At the DFT (LDA) level, Al1 Se2 Tl1 (space group I4/mcm) shows a volume of 24.2 Å³/atom.
At the MACE-MPA-0+D3(BJ) (machine-learned potential) level, ordered In<sub>1.5</sub>Ga<sub>0.5</sub>O<sub>3</sub> (space group R3) shows a volume of 12.1 Å³/atom.
At the MACE-MPA-0 (machine-learned potential) level, Co4 Ni1 Si10 (space group Immm) (+0.8% biaxial strain in the (001) plane) shows a volume of 13.2 Å³/atom.
According to PET-OMAD-S (machine-learned potential), Mo3 W4 (space group Fmm2) (-1% biaxial strain in the (001) plane) has a volume of 15.4 Å³/atom.
At the RPBE level, Ag1 Pt1 (space group Pm) shows a volume of 17.0 Å³/atom.
According to SevenNet-0 (machine-learned potential), Ba2BiTaO6 (space group P4/mmm) has a volume of 16.3 Å³/atom.
Experiment gives unstrained AgNbO3 (Pbcm) a volume of 12.15 Å³/atom (292 K, diffraction). According to PET-OMAD-S (machine-learned potential), AgNbO3 (space group Cmcm) (+0.5% uniaxial strain along [001]) has a volume of 12.0 Å³/atom.
According to r2SCAN+D3(BJ)-ATM, In2 O6 Sn1 Zn1 (space group P-6m2) (at 4.5 GPa) has a volume of 12.3 Å³/atom.
According to DFT-PBE, Ag3CuI4 (space group P-43m) has a volume of 34.1 Å³/atom.
Experimentally, MgLu (Pm-3m) has a volume of 25.33 Å³/atom (diffraction). According to vdW-DF-cx, MgLu (space group Pm-3m) has a volume of 25.1 Å³/atom.
According to PET-OMAD-S (machine-learned potential), Ge2 Pd2 Pt1 Zr1 (space group P2/m) has a volume of 16.0 Å³/atom.
According to DFT (LDA), ordered Si<sub>0.5</sub>Ge<sub>0.5</sub> (space group Pmma) (-2% biaxial strain in the (100) plane) has a volume of 20.0 Å³/atom.
According to DFT-PBE, Al2 Nb1 O8 Ta1 (space group Cm) (+1.2% biaxial strain in the (010) plane) has a volume of 12.3 Å³/atom.
Experimentally, In (I4/mmm) has a volume of 25.49 Å³/atom (diffraction). At the SevenNet-0 (machine-learned potential) level, hcp In (space group P63/mmc) shows a volume of 27.7 Å³/atom.
At the DFT-PBEsol level, Al2 Ga3 In1 N3 P3 (space group P31m) (+3% biaxial strain in the (11-20) plane) shows a volume of 16.4 Å³/atom.
According to DFT-PBEsol, ordered Ge<sub>0.25</sub>Si<sub>0.75</sub>O<sub>2</sub> (space group Cmmm) (-1.5% biaxial strain in the (001) plane) has a volume of 8.1 Å³/atom.
At the MACE-MPA-0 (machine-learned potential) level, rock-salt SrTe (-1.6% biaxial strain in the (001) plane) shows a volume of 36.9 Å³/atom.
According to DFT-r2SCAN, ordered In<sub>1.5</sub>Ga<sub>0.5</sub>S<sub>3</sub> (space group R3) has a volume of 21.2 Å³/atom.
At the revPBE level, Lu1 Ni1 Pt1 Si2 (space group I4mm) shows a volume of 16.3 Å³/atom.
According to DFT-PBE, C10 Hf1 Si8 V1 (space group Cm) has a volume of 11.2 Å³/atom.
At the MACE-MPA-0 (machine-learned potential) level, Co3 Mo1 Nb3 Ru5 (space group Pmm2) shows a volume of 14.3 Å³/atom.
Experimentally, Sn (Fd-3m) has a volume of 34.19 Å³/atom (diffraction). At the AM05 level, diamond cubic Sn shows a volume of 35.3 Å³/atom.
According to DFT-PBE, ordered CdTe<sub>0.5</sub>S<sub>0.5</sub> (space group P4/mmm) has a volume of 24.8 Å³/atom.
At the SevenNet-0 (machine-learned potential) level, Ag2 Li1 Pd2 Y3 (space group R-3m) shows a volume of 23.2 Å³/atom.